Calculated properties

compound & symmetry & case & theory & remark & result & measured \\
\hline
MgCdGe2O4 & P4mm & - & rev-vdW-DF2 & - & cell volume per atom 15 Å^3/atom & - \\
β-quartz GeO2 & - & - & PET-OMat-S+D3(BJ) (machine-learned potential) & - & cell volume per atom 17 Å^3/atom & GeO2 (P42/mnm): volume 9.22 Å³/atom (diffraction) \\
BaSr2Hf3O9 & P4/mmm & - & optB88-vdW & doubtful: it includes the strain energy of another functional's geometry & ΔEf -3.8 eV atom⁻¹ & - \\
FeSb2S4 & Pnma & at 6 GPa & B3LYP & doubtful: the step to a band edge, which was taken from another method's bands, may not hold here & computed lowest direct bandgap 1.913 eV & - \\
ordered Ge0.75Si0.25 & P-3m1 & uniaxially strained by -0.8% along [0001] & GGA-PBE & - & cell volume per atom 23 Å^3/atom & - \\
Sn3MgO4 & - & two-dimensional (2D) nanosheet, +1.5% equibiaxial in-plane strain & GGA-PBEsol & doubtful & electron affinity χ 2.2 eV & - \\
YScSi2O7 & C2 & - & HSEsol & - & computed energy band gap 6.7 eV & - \\
Co2Pd & P4/mmm & - & TPSS & - & net magnetic moment μ 1.5 μB per atom & - \\
Ag6O2ClBr & P4/mmm & - & PBE+D3(BJ) & - & cell volume per atom 18 Å^3/atom & - \\
ordered Sc0.5Ga0.5N & Cm & biaxial ε∥ = -1.5%, (001) plane & DFT-LDA & - & orientationally averaged effective hole mass (harmonic average) 0.518 m0; elastic strain energy 4.857 meV atom⁻¹; mean in-plane stress (negative in compression) -4.321 GPa & - \\
KInF4 & I-4m2 & - & revPBE & - & electron effective mass 0.81 m0 & - \\
ordered Ta0.25Nb0.75N & P-6m2 & under uniaxial strain of +1.5% in the [0001] direction, other dimensions fixed & GGA-PBEsol & - & DOS within ~0.2 eV of EF 0.081 states/eV per atom; elastic strain energy 5.753 meV atom⁻¹; uniaxial stress (tension positive) 11.77 GPa & - \\
Cd2Hg2SeSTe2 & Pmm2 & - & GGA-PBEsol & - & cell parameter a 4.429 angstrom; lattice parameter b 8.858 angstrom; unit-cell parameter c 6.217 angstrom; mass density 6.755 g cm⁻³; mean NN distance 2.649 angstrom & - \\
ordered RuGe0.25Si0.75 & R3 & - & vdW-DF-cx & doubtful: it includes the strain energy of another functional's geometry & ΔEf -0.5 eV atom⁻¹ & - \\
Na3BN2 & P21/c & +1.6% (100) biaxial strain, out-of-plane dimension fixed & r²SCAN & - & electron effective mass 0.46 m0 & - \\
skutterudite LaOs4Sb12 & - & - & r²SCAN & - & cell volume per atom 24 Å^3/atom & - \\
NaCl-type NaH & - & +1% (001) biaxial strain, out-of-plane dimension fixed & AM05 & - & computed energy band gap 3.6 eV & - \\
Ti5HfCN5 & Cm & - & PET-MAD-S 1.6 (machine-learned potential) & - & shear modulus (VRH average) 157.5 GPa; modulus of elasticity (Hill average) 389.9 GPa; VRH Poisson's ratio 0.238; polycrystalline P-wave velocity 8.163 km s⁻¹; transverse wave speed cT in a polycrystalline solid 4.785 km s⁻¹; θD from the mean sound velocity 731.7 K & - \\
SbS & P63/mmc & - & SCAN & - & DOS within ~0.2 eV of EF 0.442 states/eV per atom; Fermi velocity averaged over the Fermi surface 9.006 10⁵ m/s & - \\
GeSiN2O & Cm & under uniaxial strain of +2.4% in the [001] direction, other dimensions fixed & PET-OMAD-S (machine-learned potential) & - & elastic strain energy 6.068 meV atom⁻¹; uniaxial stress (tension positive) 6.376 GPa & - \\
LuNi5 & P6/mmm & - & GGA-PBE & - & DOS within ~0.2 eV of EF 1.023 states/eV per atom; spin polarization near the Fermi level -33.19 %; maximum spin magnetic moment on a single atom 0.372 μB & - \\
TiHfC2 & P4/mmm & - & DFT-LDA & - & ΔEf -1.0 eV atom⁻¹ & - \\
MnFePt2 & Pmmm & - & GGA-PBE & not the ground state; doubtful & ΔEf -0.3 eV atom⁻¹ & - \\
CuPt-ordered InP0.5As0.5 & R3m & uniaxially strained by +0.5% along [0001] & r²SCAN & - & cell volume per atom 27 Å^3/atom & - \\